Simulation summary

Gd2CuO4 (space group I4/mmm), -1.5% uniaxial strain along [001]
functional: GGA-PBE
magnetic moment: 2.00 Bohr magnetons per atom

As1 Ga2 Hg1 Li2 (space group P3m1, #156)
functional: PET-OMAD-S (machine-learned potential)
stiffness matrix element C11: 55.97 GPa
stiffness matrix element C12: 57.48 GPa
stiffness matrix element C13: 34.24 GPa
stiffness matrix element C33: 71.16 GPa
stiffness matrix element C44: 19.60 GPa

As1 Ga3 Sb2 (space group I-4m2, #119), uniaxial strain ∥ [001]: +1.2%
functional: GGA-PBEsol
lowest Γ-point phonon frequency excluding acoustic modes (imaginary reported as negative): 50.24 cm-1

Ga2 N1 P1 (space group P-6m2, #187)
functional: PBE+D3(BJ)
E_form: 0.43 eV per atom

RbNaSe (space group F-43m)
functional: SCAN
remark: doubtful
reciprocal of the direction-averaged inverse hole effective mass: 2.507 m0

Sb2Te3 (space group C2/m)
functional: r2SCAN+D3(BJ)
cell volume per atom: 33.2 A^3/atom
measured: Sb2Te3 (R-3m): volume = 31.24 Å³/atom (diffraction)

ordered Cd0.25Zn0.75S (space group P3m1, #156), (0001) biaxial strain, ε = +1.5%
functional: GGA-PBEsol
unit-cell edge length a: 3.916 Å
lattice constant c: 25.23 Å
crystallographic density Dx: 4.330 g/cm^3
mean nearest-neighbor separation: 2.346 Å
minimum first-shell distance around S: 2.313 Å
maximum first-shell S–neighbour separation r_max: 2.515 Å

S3 Se3 Sn2 Ti1 (space group P3m1, #156), (0001) biaxial strain, ε = +1.6%
functional: r2SCAN+rVV10
reciprocal of the direction-averaged inverse hole effective mass: 0.720 m0

HfZrTi2Se8 (space group P3m1), +2% biaxial strain in the (0001) plane, other dimensions held
functional: rev-vdW-DF2
near-Fermi-level density of states (DOS, window half-width ≈ 0.4 eV): 0.336 states/eV per atom
strain energy: 6.854 meV/atom
⟨σ∥⟩ (tension positive): 2.413 GPa

wurtzite aluminum nitride, under an applied pressure of 6 GPa
functional: GGA-PBE
static relative permittivity: 8.5
measured: AlN (2H, P63mc) at ambient pressure: static permittivity = 8.5

ordered NiGe0.25Si0.75 (space group Pm, #6)
functional: PET-OMat-S (machine-learned potential)
polycrystalline shear modulus in the Voigt-Reuss-Hill approximation: 58.69 GPa
E_Hill: 156.4 GPa

hafnium disulfide (space group P-3m1, #164), constrained to the HfSe2 lattice
functional: optB88-vdW
stiffness matrix element C33: 4.43 GPa
stiffness matrix element C44: 4.00 GPa

TaMo3S5Te3 (space group Pm), +2.4% uniaxial strain along [100], other dimensions held
functional: r2SCAN+D3(BJ)
near-Fermi-level density of states (DOS, window half-width ≈ 0.4 eV): 0.288 states/eV per atom

Cr6 N2 Pd1 Ru1 (space group P4/mmm, #123)
functional: GGA-PBEsol
remark: doubtful: it includes the strain energy of another functional's geometry
E_form: -0.28 eV per atom

germanium dioxide (space group R32, #155)
functional: HSE
calculated energy gap: 5.06 eV
measured: GeO2 (rutile, P42/mnm): band gap = 4.68 eV (10 K, optical absorption)

Eu3 O4 Sr1 (space group Pm-3m, #221)
functional: LDA+U
remark: doubtful
near-Fermi-level density of states (DOS, window half-width ≈ 0.2 eV): 0.049 states/eV per atom
degree of spin polarisation around EF: 99.67 %